First-principles data

HSE06+D3 run on C₁₄H₈Se₂ (space group No. 61), at 2 GPa finished: unit-cell parameter a = 6.330 Å, cell length b = 8.647 Å, lattice parameter c = 18.08 Å, crystallographic density D_x = 2.243 g/cm^3, average nearest-neighbor distance = 1.225 Å, minimum distance from Se to its nearest neighbors = 1.866 Å [experimental value: C14H8Se2 (Pbca): a = 6.542, b = 9.1, c = 19.268 Å (293 K, diffraction, on the paper's own axes)]
r²SCAN+D3(BJ) run on Ga₂SeS (space group No. 160), biaxial ε_∥ = -1%, (0001) plane finished: electron band mass = 0.40 m0
GGA-PBEsol run on CdZn₄S₃Se₂ (space group No. 119) (remark: without LO-TO splitting) finished: highest Γ-point phonon frequency = 315 cm^-1
GGA-PBEsol run on VNi₅ (space group No. 12) finished: ΔE_f = -0.18 eV/atom
HSE run on MgHfN2 (space group P3m1) finished: calculated E_g^dir = 4.439 eV
rev-vdW-DF2 run on AuCl₃ (space group No. 14), biaxial ε_∥ = +0.75%, (001) plane finished: V/N = 26.1 Å³ per atom [experimental value: unstrained AuCl3 (P21/c): volume 26.81 Å³/atom (diffraction)]
GGA-PBEsol run on HgZnSe2 (space group P63mc) finished: bulk elastic modulus = 56 GPa
MACE-MPA-0 (machine-learned potential) run on NbAs₂ (space group No. 12), initial symmetry C2/m finished: ΔE_f = -0.55 eV/atom
rVV10 run on C₃₈H₄₀Cl₆N₆O₂S₂ (space group No. 2), at 2 GPa (remark: without LO-TO splitting) finished: highest Γ-point phonon frequency = 3126 cm^-1
GGA-PBEsol run on W₄NiGaS₈ (space group No. 216) finished: polycrystalline longitudinal sound velocity = 5.079 km/s, shear sound speed (polycrystalline) = 2.288 km/s, Θ_D (elastic) = 299.3 K
GGA-PBEsol run on Ir₂NiCuAl₆ (space group No. 38), at 2.5 GPa finished: DOS near E_F (about ±0.2 eV) = 0.333 states/eV per atom
PET-MAD-S 1.6 (machine-learned potential) run on La₃CuZn₂CdSi₂ (space group No. 38) finished: lowest Γ-point phonon frequency excluding acoustic modes (imaginary reported as negative) = 55.48 cm^-1
GGA-PBEsol run on 15R-ZnS, under uniaxial strain of -1.5% in the [0001] direction finished: electron band mass = 0.17 m0 [experimental value: unstrained ZnS (phase not stated): electron mass 0.28 m_e (300 K)]
vdW-DF2 run on Ta2VFe3 (space group R-3m) finished: ΔE_f = -0.22 eV/atom
GGA-PBEsol run on CsKGe₂H₆ (space group No. 6), lattice parameters set to RbKGe₂H₆ values finished: shear modulus (VRH average) = 7.34 GPa, Young's modulus (Voigt–Reuss–Hill average) = 19.33 GPa, Hill-averaged Poisson ratio = 0.317, polycrystalline longitudinal sound velocity = 2.943 km/s, shear sound speed (polycrystalline) = 1.522 km/s
MACE-MPA-0 (machine-learned potential) run on CoPdNiSi6 (space group P3m1) finished: lowest Γ-point phonon frequency excluding acoustic modes (imaginary reported as negative) = 50.74 cm^-1